Calculated properties

We ran SOGGA11 on V5Zn (space group Cmmm) and found that its volume per atom is 14.4 A^3/atom. We ran r²SCAN on Sb2Ga2Al3As7 (space group R3m) and found that its ρ is 4.543 g/cm3, its average nearest-neighbor distance ⟨d_NN⟩ is 2.494 Å, its cell parameter a is 4.021 Å, its lattice parameter c is 77.41 Å and its mean distance d_avg of the 4 nearest atoms from the Sb site is 2.863 Å. We ran PET-OMat-S+D3(BJ) (machine-learned potential) on FeO4 (space group I-42m) (at 6 GPa) and found that its softest optical mode frequency at q = 0 (negative if unstable) is 56.98 cm-1. When Sc2Ni2Te (space group P-6m2) is calculated with PET-OMat-S (machine-learned potential), the c44 is 32.62 GPa and the Hill-averaged Poisson ratio is 0.385. We ran HSE on orthorhombic LaScO3 (space group Pnma) and found that its ρ is 5.811 g/cm3, its average nearest-neighbor distance ⟨d_NN⟩ is 2.153 Å, its cell parameter a is 5.791 Å, its unit-cell parameter b is 8.085 Å, its lattice parameter c is 5.660 Å and its Sc–neighbour distance averaged over the 6 closest atoms is 2.104 Å. Experiment gives it a density of 5.786 g/cm³ (perovskite, from unit-cell volume) and a = 5.791, b = 8.095, c = 5.68 Å (diffraction, on the paper's own axes). We ran DFT-LDA on K2PbSnSb2 (space group P3m1) and found that its G_VRH is 14.93 GPa, its VRH Young's modulus is 37.32 GPa, its c11 is 50.24 GPa, its c12 is 17.43 GPa and its c13 is 15.73 GPa. We ran GGA-PBEsol on Bi2O2Se (space group I4/mmm) (+1.5% uniaxial strain along [001], other dimensions held) and found that its average nearest-neighbor distance ⟨d_NN⟩ is 2.512 Å, its shortest Se–neighbor distance in the first coordination shell is 3.281 Å and its longest center-to-vertex distance in the Se coordination polyhedron is 3.874 Å. We ran GGA-PBEsol on Zr3CuAl3Sn2 (space group P-62m) and found that its G_VRH is 60.91 GPa, its VRH Young's modulus is 154.9 GPa, its c11 is 176.8 GPa, its c12 is 87.33 GPa, its c13 is 75.32 GPa and its c33 is 188.9 GPa. We ran r²SCAN on BaAuPb3 (space group I4mm) and found that its ρ is 9.952 g/cm3, its average nearest-neighbor distance ⟨d_NN⟩ is 3.049 Å, its cell parameter a is 5.239 Å, its lattice parameter c is 11.62 Å and its average distance from the Pb site to its first coordination shell is 3.057 Å. We ran r²SCAN on In3Al2Ga2SbAs6 (space group Cm) and found that its volume per atom is 25.9 A^3/atom. We ran HSE on Cu2CdSiSeTe3 (space group Cm) (-3% uniaxial strain along [100], other dimensions held) and found that its average nearest-neighbor distance ⟨d_NN⟩ is 2.458 Å, its shortest Se–neighbor distance in the first coordination shell is 2.303 Å and its longest center-to-vertex distance in the Se coordination polyhedron is 2.669 Å. We ran HSE on NaAgHgSiSeTe3 (space group P1) and found that its heat of formation is -0.39 eV atom⁻¹. We ran PET-OMat-S (machine-learned potential) on CaMgAgLa (space group F-43m) and found that its softest optical mode frequency at q = 0 (negative if unstable) is 64.90 cm-1. When Cd2PbSe2S2 (space group Fmm2) is calculated with LAK, the calculated energy gap is 0.92 eV. We ran r²SCAN on Sr3CaSe8 (space group P2) (+2.4% uniaxial strain along [001]) and found that its E_strained − E_unstrained is 1.463 meV atom⁻¹ and its σ_uniaxial (tensile > 0) is 0.678 GPa. We ran vdW-DF-cx on Hf2Rh6C (space group Fm-3m) (remark: doubtful: it includes the strain energy of another functional's geometry) and found that its heat of formation is -0.76 eV atom⁻¹.